Within DFT-PBEsol, Hg substituting for Au in Pd2NiAu [P4/mmm] (1 in 8) is found to have an energy of substitution of -0.22 eV. Within DFT-PBEsol, CaLaNi₄Ge₂ (11-20) [No. 187] (6.1 Å film) (remark: doubtful) is found to have a DOS within ~0.2 eV of E_F of 0.640 states/eV per atom. Within DFT (LDA), LaNiGe₂ (001) [No. 63] (6.3 Å film) is found to have a workfunction of 3.93 eV. Within mBEEF, a tin-for-aluminum substitution in Pt₂CuAl [No. 139] (1 in 8) is found to have a DOS within ~0.4 eV of E_F of 0.245 states/eV per atom. Within DFT-PBEsol, Rh₄InSe₈ (001) [No. 216] (10.5 Å film) is found to have a workfunction of 5.20 eV. Pb substituting for Sn in CuSbSnS4 [Imma] (1 in 4) was studied in MACE-MPA-0 (machine-learned potential), where its energy of substitution equals 0.48 eV. BeCd₂ZnTe₄ [No. 8] was studied in MACE-MPA-0 (machine-learned potential), where its cell volume per atom equals 31.3 Å^3/atom. Ca₂Al₃Si₄ [No. 4] was studied in r2SCAN+D4, where its DOS within ~0.4 eV of E_F equals 0.329 states/eV per atom. Within DFT-r2SCAN, a calcium-for-cadmium substitution in wurtzite cadmium sulfide [No. 186] (1 in 18) is found to have an energy of substitution of -2.59 eV. Within vdW-DF-cx, Ta₅Al₆ [No. 65] (remark: doubtful: it includes the strain energy of another functional's geometry) is found to have a ΔH_f of -0.15 eV per atom. Within DFT (LDA), a neutral bismuth vacancy defect (site 1 of 4) in Bi₄Sb₂Se₃Te₆ [No. 156] (45-atom cell) is found to have a computed widest gap in the density of states around E_F of 0.406 eV and a computed E_gap (HOMO-LUMO) of 0.000 eV. A fluorine-for-oxygen substitution in MgMnC₂O₆ [No. 148] (1 in 18) was studied in DFT-HSE06, where its computed widest gap in the density of states around E_F equals 3.680 eV, its computed E_gap (HOMO-LUMO) equals 3.680 eV, its net spin magnetic moment per cell equals 14 Bohr magnetons and its maximum local spin moment equals 4.503 Bohr magnetons. Within vdW-DF-cx, an iridium-for-cobalt substitution in CoSi₄ [No. 152] (1 in 6) (remark: doubtful: it includes the strain energy of another functional's geometry) is found to have an energy of substitution of -0.31 eV. A zinc-for-tin substitution in CaPd₂Sn [No. 194] (1 in 8) was studied in DFT-r2SCAN, where its unit-cell parameter a equals 4.540 angstrom, its unit cell dimension c equals 9.241 angstrom, its mean distance between the dopant and its 6 nearest neighbours equals 2.656 angstrom and its per-atom volume change ΔV/V_0 equals -1.159 %. Within optPBE-vdW, a lead-for-tantalum substitution (next to 4 N and 2 O) in γ-TaNO (1 in 16) (remark: doubtful: it includes the strain energy of another functional's geometry) is found to have an energy of substitution of 8.39 eV. A (11-20) thin film of Ca₂Mg₂Cu (about 8 Å thick (on the ordered crystal's own axes), with Ba for the outermost Ca) was studied in DFT-PBEsol, where its average nearest-neighbor distance equals 2.766 angstrom, its distance between the outermost atomic planes equals 6.173 angstrom and its nearest-neighbour distance from a substitution site to the rest of the slab equals 3.054 angstrom. TiAl₈ (110) [No. 139] (12.2 Å film) was studied in MVS, where its workfunction equals 4.30 eV. The (110) surface of Cd2OS [Cmc21] (3.5 Å film) was studied in MS-B86bl (remark: doubtful: it includes the strain energy of another functional's geometry), where its surface energy per unit area equals 0.21 J/m². Within DFT-r2SCAN, a free-standing 2D crystal of NiTa₂F₁₂ [No. 2] (1 layer) is found to have a total magnetic moment per atom of 0.13 μB per atom. Neutral gold on the zinc site (5-fold site) in Ba₂Au₄Zn₃Ga [No. 115] (30-atom cell) was studied in DFT-r2SCAN, where its average outward breathing displacement of the defect's nearest neighbours equals 0.200 angstrom and its max. displacement of host atoms equals 0.212 angstrom. Within DFT-HSE06, TbZrSb [I4/mmm] is found to have a DOS within ~0.2 eV of E_F of 0.546 states/eV per atom, a spin polarisation near the Fermi level of -16.23 % and a maximum local spin moment of 6.240 Bohr magnetons. In the lab, it shows an ordered moment of 5.6 μB (powder, for Tb, 2 K, neutron diffraction). Within r2SCAN+rVV10, a chlorine-for-selenium substitution in CsCrSe₂ [No. 166] (1 in 14) (remark: doubtful: it includes the strain energy of another functional's geometry) is found to have an energy of substitution of -0.38 eV. La₂AgSi₂ (010) [No. 12] (8.9 Å film) was studied in MS-PBEl, where its workfunction equals 2.99 eV. SrZn₂AlSi [No. 107] was studied in PET-MAD-S 1.6 (machine-learned potential) (remark: without LO-TO splitting), where its ω_max(Γ) equals 370 cm-1. La substituting for Yb in YbHg2 [P6/mmm] (1 in 12) was studied in vdW-DF2, where its energy of substitution equals 0.03 eV. Within vdW-DF3-opt1, Cu substituting for Pt (site 1 of 4) in RuRh4Pt7 [P-3m1] (3.57% Cu) is found to have a DOS within ~0.4 eV of E_F of 1.492 states/eV per atom. A tellurium-for-sulfur substitution (next to 1 Cu, 1 Mn and 2 Zr) in CuMnZrS₄ [No. 74] (1 in 16) was studied in DFT-PBEsol, where its DOS within ~0.4 eV of E_F equals 0.447 states/eV per atom, its spin polarisation near the Fermi level equals 2.07 %, its net spin magnetic moment per cell equals 13.93 Bohr magnetons and its maximum local spin moment equals 3.504 Bohr magnetons. Within PET-OMat-S (machine-learned potential), a ruthenium-for-iridium substitution in Mn₂IrCo₂PtAl₂ [No. 115] (1 in 4) is found to have an energy of substitution of 0.62 eV. Within DFT-HSE06, Sc₆Sn₂N (111) [No. 225] (15.4 Å film) is found to have a DOS within ~0.2 eV of E_F of 0.872 states/eV per atom. Ge₂SbS₃ [No. 11] was studied in r2SCAN+rVV10, where its DOS within ~0.4 eV of E_F equals 0.185 states/eV per atom. The (100) surface of NbVO5 [P4/nmm] (16.9 Å film) was studied in SevenNet-l3i5+D3(BJ) (machine-learned potential), where its surface energy per unit area equals 0.78 J/m². A neutral silicon interstitial in Ba₃Cu₂Si₄ [No. 12] (27-atom cell, from the pure elements) was studied in DFT-HSE06 (remark: doubtful: it includes the strain energy of another functional's geometry), where its E_form equals 0.74 eV.